{"compound": "rock-salt NbC", "space_group": "Fm-3m", "system": "Se substituting for C, 1 in 16", "method": "r2SCAN", "unit-cell edge length a [Å]": 4.543, "mean dopant–neighbour distance over the 6 closest atoms [Å]": 2.523, "atomic volume change ΔΩ/Ω0 [%]": 4.230}
{"compound": "tetragonal Ti₂Ni₄CdGa", "space_group": "P4/mmm, #123", "system": "Ge_{Ga}, 1 in 4", "method": "r2SCAN", "unit-cell edge length a [Å]": 4.131, "unit-cell parameter c [Å]": 6.232, "mean dopant–neighbour distance over the 8 closest atoms [Å]": 2.474, "atomic volume change ΔΩ/Ω0 [%]": 0.429}
{"compound": "tetragonal Sr₂CrTaO₆", "space_group": "I4/m, #87", "method": "r2SCAN", "remark": "not the ground state", "unit-cell edge length a [Å]": 5.562, "unit-cell parameter c [Å]": 7.918, "lab value": "a = 5.583 Å (synchrotron X-ray powder diffraction)"}
{"compound": "NbRh3", "space_group": "Pm-3m", "system": "Sn substituting for Nb, 11.1% Sn", "method": "r2SCAN", "unit-cell edge length a [Å]": 3.873, "mean dopant–neighbour distance over the 12 closest atoms [Å]": 2.779, "atomic volume change ΔΩ/Ω0 [%]": 0.507}
{"compound": "rhombohedral ordered Ga₀.₅Al₀.₅O", "space_group": "R3̄m, #166", "method": "r2SCAN", "unit-cell edge length a [Å]": 2.802, "unit-cell parameter c [Å]": 18.19}
{"compound": "monoclinic ordered Sn₀.₅Ge₀.₁₈₇₅Si₀.₃₁₂₅", "space_group": "Pm, #6", "system": "As_{Si} (site 3 of 5), 1 in 10", "method": "r2SCAN", "unit-cell edge length a [Å]": 8.635, "lattice constant b [Å]": 4.281, "unit-cell parameter c [Å]": 12.78, "mean dopant–neighbour distance over the 4 closest atoms [Å]": 2.599, "atomic volume change ΔΩ/Ω0 [%]": 0.988}
{"compound": "orthorhombic FrRbMnF₅", "space_group": "Pmmm, #47", "system": "O_{F} (5-fold site), 1 in 20", "method": "HSE06", "unit-cell edge length a [Å]": 4.162, "lattice constant b [Å]": 6.139, "unit-cell parameter c [Å]": 6.738, "⟨dNN⟩ at the dopant site [Å]": 1.676, "atomic volume change ΔΩ/Ω0 [%]": -0.074}
{"compound": "cubic AgInBi", "space_group": "F4̄3m, #216", "method": "r2SCAN", "unit-cell edge length a [Å]": 6.859}
{"compound": "trigonal Mg₃Nb₆O₁₁", "space_group": "P3̄m1, #164", "system": "B_{O} (next to 1 Mg and 3 Nb), 1 in 22", "method": "r2SCAN", "unit-cell edge length a [Å]": 6.066, "unit-cell parameter c [Å]": 7.515, "mean dopant–neighbour distance over the 4 closest atoms [Å]": 2.161, "atomic volume change ΔΩ/Ω0 [%]": 1.199}
{"compound": "tetragonal Ba₂CaReO₆", "method": "PBEsol", "unit-cell edge length a [Å]": 5.878, "unit-cell parameter c [Å]": 8.315, "lab value": "a = 5.902, c = 8.383 Å (20 K, powder X-ray diffraction)"}
{"compound": "hexagonal ScCuIn", "space_group": "P6₃/mmc, #194", "system": "Y_{Sc}, 1 in 12", "method": "r2SCAN", "unit-cell edge length a [Å]": 4.503, "unit-cell parameter c [Å]": 6.481, "mean dopant–neighbour distance over the 14 closest atoms [Å]": 3.150, "atomic volume change ΔΩ/Ω0 [%]": 1.429}
{"compound": "Y5Ru2Ga", "space_group": "Fmmm", "system": "Zn substituting for Ga, 1 in 4", "method": "r2SCAN", "unit-cell edge length a [Å]": 10.78, "lattice constant b [Å]": 10.78, "unit-cell parameter c [Å]": 13.44, "mean dopant–neighbour distance over the 10 closest atoms [Å]": 3.269, "atomic volume change ΔΩ/Ω0 [%]": -0.141}
{"compound": "rhombohedral PdRhSe₃", "space_group": "R3̄, #148", "method": "r2SCAN", "unit-cell edge length a [Å]": 6.391, "unit-cell parameter c [Å]": 16.78}
{"compound": "rhombohedral SrNiSi₂", "space_group": "R3̄m, #166", "method": "r2SCAN", "unit-cell edge length a [Å]": 3.909, "unit-cell parameter c [Å]": 17.17}
{"compound": "Th2S3-type Ti₂O₃", "space_group": "Pnma, #62", "method": "r2SCAN", "unit-cell edge length a [Å]": 7.814, "lattice constant b [Å]": 2.832, "unit-cell parameter c [Å]": 8.133, "lab value": "a = 7.825, b = 2.851, c = 8.097 Å (powder, X-ray diffraction, on the paper's own axes)"}
{"compound": "α-NiMoO₄", "system": "Be_{Ni} (site 1 of 2), 1 in 4", "method": "r2SCAN", "unit-cell edge length a [Å]": 9.501, "lattice constant b [Å]": 8.795, "unit-cell parameter c [Å]": 7.582, "mean dopant–neighbour distance over the 6 closest atoms [Å]": 2.249, "atomic volume change ΔΩ/Ω0 [%]": -0.919}